Computed values

SnGeSe2, two-dimensional crystal, ε_biax = +4% in plane
functional: rev-vdW-DF2
strain energy: 19.68 meV atom⁻¹
mean in-plane 2D stress (positive = tensile): 1.498 N/m

W2VN3 [P-6]
functional: PET-OMat-S (machine-learned potential)
modulus of rigidity (Hill average): 101.5 GPa
Young's modulus (Voigt–Reuss–Hill average): 274.0 GPa
stiffness matrix element C11: 409.9 GPa
stiffness matrix element C12: 274.8 GPa
stiffness matrix element C13: 183.5 GPa
stiffness matrix element C33: 633.5 GPa

Ge4SSe3 [Pmc2_1], uniaxial [100] strain of -2%
functional: HSE06@PBE
calculated band gap: 1.29 eV
measured: GeS0.25Se0.75 (alloy, Pnma): band gap 1.27 eV (nanostructure, diffuse reflectance)

Ta2O5 [Cmmm]
functional: r2SCAN+rVV10
cell volume per atom: 13.8 A^3/atom
measured: Ta2O5 (Pmmm): volume 12.73 Å³/atom (diffraction)

rorisite (CaFCl)
functional: SevenNet-l3i5 (machine-learned potential)
stiffness matrix element C44: 27.20 GPa
νH: 0.290
aggregate compressional wave velocity VP: 5.003 km s⁻¹
vt (polycrystal): 2.723 km s⁻¹
Debye temperature ΘD from the average sound velocity: 346.5 K

fcc Cu
functional: r²SCAN
vt (polycrystal): 2.498 km s⁻¹
Debye temperature ΘD from the average sound velocity: 370.7 K
measured: transverse speed of sound 2320 m/s (A1 (fcc)), Debye temperature 344 K (fcc, 0 K, from elastic constants)

CuScBr4 [C2/m]
functional: WC
calculated band gap: 0.32 eV

WNbSSe3 [P3m1], (0001)-plane biaxial strain: +2%
functional: PBE+D3(BJ)
strain perpendicular to the (0001) plane: -0.643 %